DFT results

## CsAgCl2 (P4/nmm)
DFT (PBEsol) results
computed band-gap energy: 2.2 eV
lab value: CsAgCl2 (Cmcm): optical gap = 4.38 eV (powder, indirect, microcrystals grown with NaCl additive (Na/Ag = 0.5), Tauc plot)

## LiSrBi (P4/nmm)
hybrid DFT (HSE06) results
computed band-gap energy: 1.2 eV

## Y2ScAlO6 (P21/c)
hybrid DFT (HSE06) results
computed band-gap energy: 6.3 eV

## CsRbZrF6 (F-43m)
hybrid DFT (HSE06) results
computed band-gap energy: 9.1 eV

## AcAuSn (F-43m)
hybrid DFT (HSE06) results
computed band-gap energy: 0.1 eV

## TlIF4 (I4/mcm)
hybrid DFT (HSE06) results
computed band-gap energy: 4.3 eV

## ScHBr2 (P63/mmc)
r²SCAN+rVV10 results
computed band-gap energy: 2.8 eV

## Sr2FeNbO6 (Fm-3m)
DFT (r2SCAN) results
computed band-gap energy: 1.8 eV
lab value: band gap = 2.06 eV (cubic double perovskite)

## LiCaN (Pnma)
an optimally tuned hybrid results
computed band-gap energy: 2.6 eV

## KTlTe2 (I-4)
TASK results
computed band-gap energy: 0.4 eV

## BaSrSbH (Cmcm)
hybrid DFT (HSE06) results
computed band-gap energy: 1.1 eV

## Cr3ZnSb3Te (P3m1)
DFT (r2SCAN) results
computed band-gap energy: 0.0 eV

## CoZnGa2 (P42nm)
DFT (PBE) results
computed band-gap energy: 0.0 eV

## KSnBr5 (R32)
hybrid DFT (HSE06) results
computed band-gap energy: 3.0 eV

## MgC2N4H2 (P-4)
DFT (PBE) results
computed band-gap energy: 4.3 eV

## BaLaCo2O5 (Pmma)
r²SCAN+U results
computed band-gap energy: 1.3 eV

## MnGa2Se4 (I-42m)
hybrid DFT (HSE06) results
computed band-gap energy: 1.9 eV
lab value: MnGa2Se4 (I-4): optical gap = 2.5 eV (at 298 K, from a Tauc plot of absorption, on a single crystal)

## CuCd2AlSe4 (I-42m)
r²SCANh results
computed band-gap energy: 1.6 eV

## beta-CdC2O4
hybrid DFT (HSE06) results
computed band-gap energy: 5.1 eV

## Cs2O (Pnnm)
hybrid DFT (HSE06) results
computed band-gap energy: 2.4 eV
lab value: Cs2O (R-3m): band gap = 2.0 eV (n-type)

## TlVHBr2 (Cmcm)
hybrid DFT (HSE06) results
computed band-gap energy: 2.8 eV

## CdSbAsO6 (P312)
hybrid DFT (HSE06) results
computed band-gap energy: 3.7 eV

## Rb2Na9LiO6 (Pm)
hybrid DFT (HSE06) results
computed band-gap energy: 3.2 eV

## Ag2MnTe2 (Cc)
r²SCANh results
computed band-gap energy: 1.8 eV